First-principles data

| compound | symmetry | case | theory | remark | result | lab value |
|---|---|---|---|---|---|---|
| Al$_2$BaO$_6$Zr | R32 | - | HSE06@PBE | - | computed minimum direct band gap 5.021 eV | - |
| BeCdSeTe | R3m | - | GW (G0W0@HSE06) | - | computed minimum direct band gap 1.638 eV | - |
| CdN$_2$Ti | I-42d | - | DFT-PBEsol | - | computed minimum direct band gap 2.558 eV | - |
| Cs$_4$Cu$_2$PSb | Amm2 | - | DFT-r2SCAN | - | computed minimum direct band gap 1.366 eV | - |
| C$_{10}$H$_6$Te$_2$ | P-1 | - | DD-r2SCANH | - | computed minimum direct band gap 3.577 eV | - |
| Na2ZnBr4 | Cmmm | +2% biaxial strain in the (001) plane | GLLB-SC | - | computed minimum direct band gap 5.478 eV | - |
| BrCl$_3$Sn | Pmn2$_1$ | under 2 GPa | DFT-r2SCAN | - | computed minimum direct band gap 3.371 eV | - |
| Cd$_3$PbSe$_5$Sn | R3m | - | mTASK | - | computed minimum direct band gap 1.601 eV | - |
| trimethylamine borane (C$_3$H$_{12}$BN) | R3m | - | CAM-B3LYP | - | computed minimum direct band gap 11.32 eV | - |
| C8H14O4 | P1 | +1% biaxial strain in the (010) plane | HSE06+D3(BJ) | - | computed minimum direct band gap 6.899 eV; hole effective mass (harmonic mean over directions) 2.981 m_0 | - |
| GeI$_2$Sc$_2$ | R-3m | - | HSE06+D3(BJ) | - | computed minimum direct band gap 1.193 eV | - |
| W2MoSe4Te2 | P-6m2 | - | DFT-HSE06 | - | computed minimum direct band gap 1.285 eV | - |
| Cu$_4$SSb$_4$Se$_3$Te$_4$ | Pm | biaxial ε$_∥$ = -3%, (001) plane | HSE06+D3(BJ) | - | computed minimum direct band gap 0.958 eV | - |
| Au$_2$CO$_3$ | P2$_1$/m | - | DFT-HSE06 | - | computed minimum direct band gap 2.479 eV | - |
| HfO$_5$SeZr | Pm | - | SCAN | - | computed minimum direct band gap 1.413 eV | - |
| OSe$_2$Tl$_6$ | P-3m1 | - | DFT-PBEsol | - | computed minimum direct band gap 0.520 eV | - |
| HfO$_8$Ti$_3$ | P422 | - | r2SCAN+SOC | - | computed minimum direct band gap 2.571 eV | - |
| AsK$_2$PSi | Ima2 | uniaxial ε_[001] = -2.4%, ε$_⊥$ = 0 | DFT (LDA) | - | computed minimum direct band gap 1.508 eV | - |
| AuI$_4$O$_{12}$Rb | C2 | - | DFT-HSE06 | - | computed minimum direct band gap 3.747 eV | band gap = 2.5 eV |
| Ga2BP2As | I-4m2 | - | DFT-HSE06 | - | computed minimum direct band gap 1.216 eV | - |
| Ba$_2$BiO$_6$Sb | R-3 | biaxial ε$_∥$ = +1%, (0001) plane | DFT-HSE06 | - | computed minimum direct band gap 3.954 eV; median energy of optical excitations 8.933 eV; total energy per atom referenced to zero strain 2.033 meV per atom; half-trace of the in-plane stress tensor (compression negative) 2.278 GPa | - |
| SeO2 | P42/mbc | +2.25% shear strain between [110] and [001] | HSE06+D3(BJ) | - | computed minimum direct band gap 5.301 eV; median energy of optical excitations 8.554 eV | - |
| YbFCl | P4/nmm | at 6 GPa | DFT-HSE06 | doubtful: two programs disagree under PBEsol; 4f levels left out | computed minimum direct band gap 7.130 eV | - |
| C$_{16}$H$_4$Cl$_4$N$_4$ | P-1 | - | PBE0 | - | computed minimum direct band gap 3.012 eV | - |